Calculated properties

1. SrCdSi (P-6m2, no. 187): PBE+D3(BJ) average DOS within approximately ±0.2 eV of the Fermi level 0.427 states/eV per atom, avg. Fermi velocity v_F 4.197 10⁵ m/s
2. WVC2 (P-4m2): DFT-PBE average DOS within approximately ±0.2 eV of the Fermi level 0.643 states/eV per atom, avg. Fermi velocity v_F 3.547 10⁵ m/s
3. body-centered cubic Rb: DFT (LDA) average DOS within approximately ±0.2 eV of the Fermi level 0.812 states/eV per atom, avg. Fermi velocity v_F 7.315 10⁵ m/s, isotropically averaged Drude plasma energy 4.279 eV, orientationally averaged ρλ figure of merit 20.75 10⁻¹⁶ Ω m²; vs experiment: plasma energy = 3.65 eV (from optical plasma edge, core polarisation neglected)
4. In (I4/mmm), +0.5% biaxial strain in the (110) plane: DFT-PBE average DOS within approximately ±0.2 eV of the Fermi level 0.446 states/eV per atom, avg. Fermi velocity v_F 15.12 10⁵ m/s, isotropically averaged Drude plasma energy 10.66 eV, orientationally averaged ρλ figure of merit 7.031 10⁻¹⁶ Ω m², average in-plane normal stress (+ tensile, − compressive) 0.295 GPa; vs experiment: unstrained In (I4/mmm): plasma energy = 10.9 eV (unrestricted Drude plus two-Lorentz fit)
5. TiIrAl2 (I-4m2), on the lattice of TiAgAl2: DFT-PBEsol average DOS within approximately ±0.2 eV of the Fermi level 0.595 states/eV per atom, avg. Fermi velocity v_F 3.638 10⁵ m/s, isotropically averaged Drude plasma energy 3.965 eV, ħω_p,ab 2.991 eV, ħω_p,c 5.410 eV, orientationally averaged ρλ figure of merit 13.69 10⁻¹⁶ Ω m²
6. Al (Fm-3m, no. 225), (111) in-plane biaxial strain of -0.8%: DFT (LDA) average DOS within approximately ±0.2 eV of the Fermi level 0.383 states/eV per atom, avg. Fermi velocity v_F 15.01 10⁵ m/s, isotropically averaged Drude plasma energy 12.53 eV, ħω_p,ab 12.43 eV, ħω_p,c 12.71 eV, orientationally averaged ρλ figure of merit 4.965 10⁻¹⁶ Ω m²; vs experiment: unstrained Al (Fm-3m): plasma energy = 15 eV, plasma energy = 14.98 eV, product of resistivity and mean free path = 7.6 10⁻¹⁶ Ω m² (single crystal, by Fuchs' model, residual resistivity against thickness); unstrained Al (fcc, Fm-3m): plasma energy = 14.75 eV (optical)
7. PtIn2 (Fm-3m, no. 225): DFT-PBEsol average DOS within approximately ±0.2 eV of the Fermi level 0.376 states/eV per atom, avg. Fermi velocity v_F 11.42 10⁵ m/s, isotropically averaged Drude plasma energy 7.815 eV, orientationally averaged ρλ figure of merit 9.457 10⁻¹⁶ Ω m²
8. AlB2-type ZrB2, (11-20) in-plane biaxial strain of -1.6%: DFT-PBEsol average DOS within approximately ±0.2 eV of the Fermi level 0.100 states/eV per atom, isotropically averaged Drude plasma energy 4.481 eV, orientationally averaged ρλ figure of merit 22.96 10⁻¹⁶ Ω m², elastic strain energy 10.27 meV/atom, average in-plane normal stress (+ tensile, − compressive) -10.58 GPa
9. Ti2WRu3 (P4/mmm, no. 123): vdW-DF-cx average DOS within approximately ±0.2 eV of the Fermi level 0.640 states/eV per atom
10. AlB2-type NbB2, -2% uniaxial deformation along [11-20]: DFT-PBE average DOS within approximately ±0.2 eV of the Fermi level 0.339 states/eV per atom, avg. Fermi velocity v_F 8.362 10⁵ m/s
11. Al2TaRu3 (P4/mmm): vdW-DF-cx average DOS within approximately ±0.2 eV of the Fermi level 0.354 states/eV per atom
12. TaMoCO (P3m1, no. 156): DFT-PBE average DOS within approximately ±0.2 eV of the Fermi level 0.518 states/eV per atom, avg. Fermi velocity v_F 3.810 10⁵ m/s